Simulation summary

monoclinic ordered Ge1.5Si1.5N4 (C2), neutral point defect Va(N) (site 3 of 4), 28-atom cell
functional: r2SCAN
cell spin magnetic moment: 1 Bohr magnetons
highest spin moment of any atom: 0.219 Bohr magnetons

cubic HfP(001) slab (Fm-3m), 7.9 Å film
functional: PBEsol
average DOS within approximately ±0.2 eV of the Fermi level: 0.446 states/eV per atom

C2/c clinoferrosilite (FeSiO3), (001) facet, 9.9 Å film
functional: PBE0
CBM depth below vacuum: 4.19 eV

SnSeTe, point defect As(Se) in a sheet, 8.33% As
functional: r2SCAN
remark: doubtful
workfunction: 5.04 eV

delta-TiH2, neutral point defect N(i), 48-atom cell, H-rich
functional: LDA
remark: doubtful: it includes the strain energy of another functional's geometry
E_form: -1.10 eV

orthorhombic ZrTe5 (Cmcm), 2D sheet, 2 layers
functional: r2SCAN+D3(BJ)
workfunction: 4.44 eV

cubic Li2AuSn (F-43m)
functional: PBEsol
mean atomic volume: 16.7 A^3/atom
experiment: volume 16.68 Å³/atom (diffraction)

CuAu-I-type PtMn(110) slab, 10.1 Å film
functional: PBEsol
remark: not the ground state
net magnetic moment μ: 2.18 μB/atom

monoclinic YInGa4Al2N8 (Cm)
functional: PBEsol
theoretical density: 5.465 g/cm³
average nearest-neighbor distance: 1.940 Å
unit cell dimension a: 10.53 Å
unit cell dimension b: 6.504 Å
unit-cell parameter c: 7.756 Å
angle β between the conventional lattice vectors a and c: 132.1 °

trigonal ordered In0.25Ga0.75Te0.25Se0.75 (P3m1), point defect As(Te), 1 in 4
functional: PBE+D3(BJ)
remark: doubtful: the moment doesn't fit the electron count, so bands are partly filled on this k-mesh
cell spin magnetic moment: 0.556 Bohr magnetons
highest spin moment of any atom: 0.110 Bohr magnetons

hexagonal Be3LaYAs4 (P-6m2)
functional: WC
B_0: 70 GPa

orthorhombic GaAl2AsSb2 (Imm2)
functional: PBEsol
B_0: 58 GPa

orthorhombic FeCo3PtNi3 (Pmm2), point defect Ir(Co) (site 2 of 2), 8.33% Ir
functional: LDA
average DOS within approximately ±0.4 eV of the Fermi level: 1.234 states/eV per atom
spin polarization around the Fermi energy: -40.66 %
cell spin magnetic moment: 37.19 Bohr magnetons
highest spin moment of any atom: 2.631 Bohr magnetons

ilmenite LiNbO3(10-11) slab, 4.3 Å film
functional: PBE
CBM depth below vacuum: 3.92 eV
experiment: LiNbO3 (R3c): electron affinity 1.5 eV

tetragonal MoNi(110) slab (P4/mmm), 11.1 Å film
functional: PBEsol
average nearest-neighbor distance: 2.525 Å
slab thickness between the outermost nuclei: 9.136 Å
shortest nearest-neighbor distance: 2.470 Å

tetragonal Si5C(100) slab (I-4m2), 5.4 Å film, hydrogen-capped
functional: r2SCAN+rVV10
surface energy referenced to the bulk and molecular H2: -0.159 J/m^2

WMoO4 (Cm), sheet, 2 layers
functional: PBE+D3(BJ)
CBM effective mass: 0.43 mₑ

monoclinic Si3CGe2 (Cm), neutral point defect Va(Si) (next to 2 C), 30-atom cell
functional: revPBE
average DOS within approximately ±0.4 eV of the Fermi level: 0.249 states/eV per atom

beta-NaFeO2-type MgSiN2
functional: PBEsol
theoretical density: 3.132 g/cm³
average nearest-neighbor distance: 1.827 Å
unit cell dimension a: 5.277 Å
unit cell dimension b: 6.470 Å
unit-cell parameter c: 4.994 Å
avg. distance from Si to its 4 NNs: 1.753 Å
experiment: density 3140 kg/m³ (ceramic, 300 K), a = 5.272, b = 6.473, c = 4.986 Å (300 K, time-of-flight neutron powder diffraction, on the paper's own axes)

monoclinic Na3In2CoO6(010) slab (C2/m), 9.4 Å film
functional: PBEsol
E_surf: 1.30 J/m^2

HfPd2 (I4/mmm), under +2.4% of biaxial strain in the (001) plane
functional: r2SCAN
average DOS within approximately ±0.4 eV of the Fermi level: 0.510 states/eV per atom

tetragonal ordered Ge0.75Si0.25(100) slab (P-4m2), 9.9 Å film, hydrogen-capped
functional: LDA
IP: 4.47 eV

hexagonal Mg4PBr5(10-10) slab (P-62m), 13.6 Å film
functional: PBE0@PBE
theoretical min. direct gap: 4.127 eV

orthorhombic TiNbO4(010) slab (Cmmm), 13.6 Å film
functional: vdW-DF-C09
E_surf: 0.94 J/m^2

trigonal CaZn2Sb2(10-11) slab (P-3m1), 6.9 Å film
functional: r2SCAN
remark: doubtful: it includes the strain energy of another functional's geometry
E_surf: 0.35 J/m^2

tetragonal TiAl(100) slab (P4/nmm), 7.0 Å film
functional: vdW-DF-cx
average DOS within approximately ±0.2 eV of the Fermi level: 0.894 states/eV per atom

TaNb2C3 (I4/mmm)
functional: PBEsol
remark: doubtful: it includes the strain energy of another functional's geometry
formation enthalpy: -0.66 eV per atom

orthorhombic PdNiGeSi(100) slab (Pmn21), 6.7 Å film
functional: r2SCAN
E_surf: 1.41 J/m^2

rhombohedral Co2TiSnO6 (R3)
functional: PBEsol
average DOS within approximately ±0.4 eV of the Fermi level: 0.557 states/eV per atom
spin polarization around the Fermi energy: -97.69 %
highest spin moment of any atom: 2.540 Bohr magnetons

monoclinic Co2Pt3Ni (C2/m)
functional: PBEsol
net magnetic moment μ: 0.87 μB/atom

trigonal Cd2MgS3 (P3m1), point defect P(S) (next to 1 Cd and 3 Mg), 1 in 12
functional: PBEsol
ΔE_sub: 3.16 eV

tetragonal NiCuAl2(110) slab (P4/mmm), 4.1 Å film
functional: PBEsol
average nearest-neighbor distance: 2.463 Å
slab thickness between the outermost nuclei: 2.139 Å
shortest nearest-neighbor distance: 2.433 Å